We ran PBE on monoclinic ordered Hf0.5Ti0.5O2 (Pc, monoclinic) (-1% uniaxial strain parallel to [100]) and found that its mean atomic volume is 11.0 Å³ per atom.

We ran r2SCAN+D3(BJ) on monoclinic NbWS4 (Cm, monoclinic) (biaxially strained by -1% in the (100) plane) and found that its mean atomic volume is 18.2 Å³ per atom.

When hexagonal AuScO2 (P6_3/mmc, hexagonal) is calculated with MACE-MPA-0 (machine-learned potential), the mean atomic volume is 14.2 Å³ per atom.

We ran PBE+U on trigonal BaZn2V2O8 (P-3m1, trigonal) and found that its mean atomic volume is 18.2 Å³ per atom.

When tetragonal yttrium nickel borocarbide (I4/mmm, tetragonal) (-1% uniaxial strain parallel to [001]) is calculated with PBE, the mean atomic volume is 10.9 Å³ per atom.

We ran PBEsol on TaNO (C2/m) (+0.8% biaxial strain in the (001) plane) and found that its mean atomic volume is 13.6 Å³ per atom. As measured, unstrained TaNO (C2/m) has a volume of 13.51 Å³/atom (diffraction).

We ran GFN1-xTB (tight binding) on monoclinic ordered WS0.75Se1.25 (Cm, monoclinic) and found that its mean atomic volume is 18.1 Å³ per atom.

When orthorhombic Sr2HfTiO6 (Amm2, orthorhombic) (biaxially strained by -2.4% in the (001) plane) is calculated with PBEsol, the mean atomic volume is 12.6 Å³ per atom.

We ran PET-OMat-S (machine-learned potential) on tetragonal CoNiSi4 (P4/mmm, tetragonal) and found that its mean atomic volume is 12.9 Å³ per atom.

We ran PBE on tetragonal lutetium tantalate (P-4m2, tetragonal) (at 12 gigapascals) and found that its mean atomic volume is 10.7 Å³ per atom. Experimentally, LuTaO4 (P2/c) at ambient pressure has a volume of 11.92 Å³/atom (diffraction).

We ran MACE-MPA-0 (machine-learned potential) on trigonal Fe4Ta2O9 (P-3c1, trigonal) (biaxially strained by +1.5% in the (0001) plane) and found that its mean atomic volume is 12.0 Å³ per atom.

When monoclinic NaCrWS4 (P2/m, monoclinic) is calculated with PET-OMat-S (machine-learned potential), the mean atomic volume is 20.2 Å³ per atom.

When orthorhombic ZrNbW2N4 (Pmm2, orthorhombic) (biaxially strained by -1% in the (001) plane) is calculated with PBEsol, the mean atomic volume is 10.3 Å³ per atom.

We ran PET-OMat-S (machine-learned potential) on rhombohedral ordered Si0.5Sn0.5 (R3m, rhombohedral) (biaxially strained by -3% in the (0001) plane) and found that its mean atomic volume is 26.7 Å³ per atom.

When Ge3Si5 (Cm) (+1.5% biaxial strain in the (100) plane) is calculated with PBEsol, the mean atomic volume is 22.5 Å³ per atom.

When orthorhombic KLaSi4 (Pmmm, orthorhombic) is calculated with PBE, the mean atomic volume is 22.9 Å³ per atom.